Zn2GeS4 in I-4, tetragonal / HSE / calculated smallest direct gap 3.10 eV / calculated band gap with SOC 3.07 eV
Sc6As2S(201) surface in C2/m, monoclinic / r²SCAN / surface energy γ 1.3 J/m²
CePdSb in P63/mmc, hexagonal / r²SCAN / ΔHf -1.2 eV atom⁻¹
calcite-type indium borate / G0W0@r²SCAN, before the exciton / calculated Eg (G0W0, no excitonic correction) 5.56 eV
CaPb3Te4 in R-3m, rhombohedral / HSE / calculated smallest direct gap 1.44 eV
HgGeSb2 in I-42d, tetragonal / r²SCAN+rVV10 / volumetric mass density 6.92 g/cm3 / energy relative to competing phases 97 meV atom⁻¹ / cohesive energy per atom 2.50 eV atom⁻¹ / DOS(EF) 0.02 per eV per atom
CsTe2O6 in R-3m, rhombohedral / HSE / calculated smallest direct gap 1.79 eV / calculated band gap with SOC 1.76 eV / volumetric mass density 5.69 g/cm3 / energy relative to competing phases -83 meV atom⁻¹ [experiment: band gap 1.36 eV (powder, diffuse reflectance)]
Pd8B in Fm-3m, cubic / r²SCAN / volumetric mass density 11.15 g/cm3 / cohesive energy per atom 4.46 eV atom⁻¹ / DOS(EF) 0.846 per eV per atom
Zn4O(AsO4)2 in P21/c, monoclinic / HSE / calculated smallest direct gap 3.81 eV
Hf2Ga3Al(131) surface in Cmmm, orthorhombic / r²SCAN / surface energy γ 1.4 J/m²
La3N2 in R-3m, rhombohedral, neutral nitrogen monovacancy / r²SCAN / change in total supercell magnetisation on introducing a vacancy 0.00 Bohr magnetons
AgC4N3 (silver tricyanomethanide) in Ima2, orthorhombic / DD-RSH-CAM with spin-orbit coupling / calculated energy gap 6.2 eV
La5O2NS4 in C2/m, monoclinic / HSE / calculated energy gap 2.3 eV
SrNdAlO4 in Cmcm, orthorhombic / HSE / volumetric mass density 6.23 g/cm3 / energy relative to competing phases 8 meV atom⁻¹
Y3Ni7Ge4 in Immm, orthorhombic / r²SCAN / ΔHf -0.6 eV atom⁻¹
NdNi4Ga6 in P-6m2, hexagonal / r²SCAN / bulk modulus 129 GPa
Hf3Pb(112) surface in I4/mmm, tetragonal / r²SCAN / workfunction 4.1 eV
β-magnesium molybdate / r²SCAN / atomic volume 13 Å^3/atom [experiment: volume 13.23 Å³/atom (293 K, diffraction)]
HfNi4Au in F-43m / GGA-PBEsol / atomic volume 13 Å^3/atom
MgCoGa in Imma, orthorhombic / r²SCAN / net magnetization 0.5 μB per atom
naumannite (silver selenide), (101) surface / RPBE (remark: relaxed again to a volume 10% larger than its try's) / DFT-RPBE OH adsorption energy 1.43 eV
Zr2AlGe in P21/m, (010) surface / r²SCAN (remark: on (010), with the saddle 0.35 eV below the gas) / dissociative adsorption barrier of gas-phase H2 (r2SCAN) 0 eV
AcMg2Si2 in P4/mmm, tetragonal / r²SCAN / ΔHf -0.5 eV atom⁻¹
TbB in R-3m, rhombohedral / r²SCAN+D4 / E_exf per unit area 115.6 meV/Å² / exfoliation energy without dispersion correction 104.62 meV/Å²